DFT results

compound	space group	case	functional	result	experiment
Zn31PbTe32	P-43m, no. 215	(110)-oriented surface	r²SCAN+rVV10	surface energy per unit area 0.39 J/m2	-
K2GeP2	Ibam, no. 72	-	r²SCAN+rVV10	heat of formation -0.49 eV atom⁻¹	-
strontium metaborate	Pbcn, no. 60	-	r2SCAN	area-weighted mean surface energy from the Wulff construction 0.59 J/m2; fractional area of the dominant set of symmetry-equivalent faces on the Wulff polyhedron 43 %; flatness of the equilibrium crystal shape 1.78; equilibrium crystal shape (ECS) elongation 1.23; sphericity of the equilibrium crystal shape 0.81; ΔE_f (5 nm particle) -2.848 eV atom⁻¹	-
Na2TaNbO6	R3	-	r2SCAN	heat of formation -2.80 eV atom⁻¹	-
RhPt5Si2	P21/m	no spin	r2SCAN	crystallographic density D_x 16.16 g/cm^3; E_coh 5.93 eV atom⁻¹; DOS at the Fermi level 0.472 per eV per atom	-
NdCs2Cl5	Pnma, no. 62	-	r²SCAN+rVV10	heat of formation -2.57 eV atom⁻¹	-
Ti8Ga7CuO28	P1, no. 1	-	HSE06	volume 12.7 Å^3/atom	-
RbNaTiGeO5	Aem2	-	r2SCAN	crystallographic density D_x 3.86 g/cm^3; decomposition energy ΔE_d (compound minus competing phases) 104 meV per atom; E_coh 5.05 eV atom⁻¹	-
Li2C2	Immm	-	r2SCAN	volume 11.7 Å^3/atom	volume 11.99 Å³/atom (diffraction)
Ta4TiN3	R-3m, no. 166	(0001)-oriented surface	r2SCAN	work function 3.76 eV	-
AlReTi2	Pmma, no. 51	-	r2SCAN	volume 15.5 Å^3/atom	-
mercury(II) selenide	Pmma, no. 51	-	r²SCAN+rVV10, for its lowest face	specific surface energy 0.21 J/m2; surface ionization energy 5.32 eV	-